First-principles data

At the DFT (LDA) level, Li2Ag4Se3 (P-3m1, no. 164) shows a cell volume per atom of 18.1 Å³/atom.
According to MEAM (force field), MnFe2 (C2/m, no. 12) (-1.6% biaxial strain in the (010) plane) has a cell volume per atom of 11.9 Å³/atom.
At the PBE+D3(BJ) level, WMoS4 (P-6m2, no. 187) (at 1.5 GPa) shows a cell volume per atom of 16.9 Å³/atom.
At the DFT-PBEsol level, rocksalt YSb (Fm-3m, no. 225) shows a cell volume per atom of 28.6 Å³/atom. Experiment gives it a volume of 29.28 Å³/atom (diffraction).
At the DFT (LDA) level, NbIrCoNi (Pmmm) shows a cell volume per atom of 12.5 Å³/atom.
At the r²SCAN+rVV10 level, 1T-SnSe2 (P-3m1) shows a cell volume per atom of 26.4 Å³/atom. Experimentally, SnSe2 (P-3m1) has a volume of 25.74 Å³/atom (diffraction).
At the DFT (LDA) level, AlB2-type TiB2 (P6/mmm) shows a cell volume per atom of 8.2 Å³/atom. As measured, TiB2 (P6/mmm) has a volume of 8.59 Å³/atom (diffraction).
At the PET-OMAD-S (machine-learned potential) level, GeSiO4 (P21/c, no. 14) (+1% uniaxial strain along [100]) shows a cell volume per atom of 8.7 Å³/atom.
According to PET-OMat-S (machine-learned potential), δ-MoN (P63mc, no. 186) (+1% biaxial strain in the (0001) plane) has a cell volume per atom of 10.3 Å³/atom. Experimentally, unstrained MoN (P63mc) has a volume of 10.01 Å³/atom (diffraction).
According to DFT-PBE, Cs2ZrF4Br2 (P4/mmm, no. 123) (+1% uniaxial strain along [001]) has a cell volume per atom of 28.2 Å³/atom.
According to DFT-r2SCAN, MgCdHgSe3 (P3m1) has a cell volume per atom of 28.2 Å³/atom.
According to DFT-PBE, C15 CaNi2 (Fd-3m) (at 1.5 GPa) has a cell volume per atom of 15.3 Å³/atom.
According to DFT-PBEsol, ScGa3O6 (Cm, no. 8) (+1% biaxial strain in the (001) plane) has a cell volume per atom of 11.3 Å³/atom.
At the PET-OMat-S (machine-learned potential) level, Ba2AsTaS6 (R-3) shows a cell volume per atom of 24.2 Å³/atom.
At the r²SCAN+D3(BJ) level, Cd4Zn4S7Se (P3m1, no. 156) shows a cell volume per atom of 22.5 Å³/atom.
At the PBE+U level, DyEu4Tl2In (I4/mcm, no. 140) shows a cell volume per atom of 34.7 Å³/atom.
At the DFT-PBE level, Pb2Ir2O5 (P4/mmm, no. 123) (remark: doubtful) shows a cell volume per atom of 14.2 Å³/atom.
At the MACE-MPA-0 (machine-learned potential) level, Na4MoWO8 (F-43m, no. 216) (+2.4% uniaxial strain along [110]) shows a cell volume per atom of 14.3 Å³/atom.
According to DFT-PBEsol, TiHf2TaSi4 (Pmmm, no. 47) has a cell volume per atom of 15.9 Å³/atom.
At the DFT-PBEsol level, K2Hg2BiSb (P-6m2, no. 187) shows a cell volume per atom of 35.1 Å³/atom.
At the PET-OMat-S (machine-learned potential) level, PdAu (R-3m) shows a cell volume per atom of 16.6 Å³/atom.
At the DFT-r2SCAN level, CsBiF4 (R-3m, no. 166) (at 1.5 GPa) shows a cell volume per atom of 19.3 Å³/atom.
According to PET-MAD-S 1.6 (machine-learned potential), K2SnBr3I3 (Fmm2, no. 42) has a cell volume per atom of 37.9 Å³/atom.
At the MACE-MPA-0 (machine-learned potential) level, Os4HgPb (P-6m2) shows a cell volume per atom of 16.7 Å³/atom.